| Formula | Space group | System | Theory | Remark | Result | measured |
|---|---|---|---|---|---|---|
| NbWMo2Si8 | #139 | neutral Nb_{Mo} center, periodic cell with 24 atoms | DFT-r2SCAN | - | average outward movement of the atoms coordinating the defect site 0.017 Å; displacement d_max of the most displaced host atom 0.022 Å | - |
| Gd2GeO5 | #14 | - | DFT-r2SCAN | - | calculated width of the largest electronic gap close to EF 4.395 eV; calculated E_LUMO − E_HOMO 4.395 eV | - |
| uranium nitride chloride | #129 | - | MACE-MPA-0 (machine-learned potential) | - | cell volume per atom 17.6 A^3/atom | volume 17.97 Å³/atom (diffraction) |
| InGa4Al2N7 | #8 | neutral Ga_{Al} center (site 1 of 2), 42-atom cell, chemical potentials of the pure elements | DFT-HSE06 | doubtful: it includes the strain energy of another functional's geometry | ΔEf 1.77 eV | - |
| D022 NbAl3 | I4/mmm | - | DFT-PBEsol | - | density of electronic states g(E) within roughly 0.4 eV on either side of the Fermi level 0.180 states/eV per atom | - |
| chromium monogermanide | - | thin film exposing the (10-10) face, roughly 12 Å in thickness, outermost Ge sites occupied by Pb | DFT-PBEsol | - | average nearest-neighbor distance 2.413 Å; thickness d from the bottommost to the topmost atom 11.40 Å; distance from a substituent to the closest unsubstituted atom of the slab 2.762 Å | - |
| Cd4HgSe5 | #119 | - | mBEEF | - | average electron effective mass 0.08 mₑ | - |
| L12 MgPt3 | - | - | PET-MAD-S 1.6 (machine-learned potential) | - | cell volume per atom 15.2 A^3/atom | MgPt3 (P4/mmm): volume 14.00 Å³/atom (diffraction) |
| LiC2HO2 | #2 | - | DFT-HSE06 | - | calculated minimum vertical band gap 4.966 eV | - |
| (10-10) LiRhSe2 surface | #164 | 13.0 Å thick | DFT-HSE06 | - | E_vac − E_CBM 4.90 eV | - |
| (100) Sr2Pt2In surface | #15 | 14.9 Å thick | DFT-HSE06 | - | calculated bandgap 0.00 eV | - |
| strontium tin oxide | #11 | H_{O} center (site 2 of 3), substituted fraction x = 1/18 | DFT-r2SCAN | - | total spin moment per cell 1 μ_B; maximum site-projected spin moment 0.203 μ_B | - |
| ZnSbI | Cmcm | - | HSE12+SOC | - | calculated minimum vertical band gap 1.383 eV; mh* (harmonic average over directions) 0.289 mₑ | - |
| Ca3Ir2Ge4 | #12 | - | SevenNet-l3i5 (machine-learned potential) | - | compression modulus 70 GPa | - |
| BaAu2GaSi | #129 | neutral Vac_{Si} center, periodic cell with 30 atoms | vdW-DF-cx | - | density of electronic states g(E) within roughly 0.4 eV on either side of the Fermi level 0.439 states/eV per atom | - |
| CdSn2O2Br2 | - | N substituting for O in a sheet, 25% N | DFT-r2SCAN | - | thickness d from the bottommost to the topmost atom 4.132 Å; ⟨dNN⟩ (dopant site, 4-fold coordination) 2.181 Å; relative variation of the area per atom -0.839 % | - |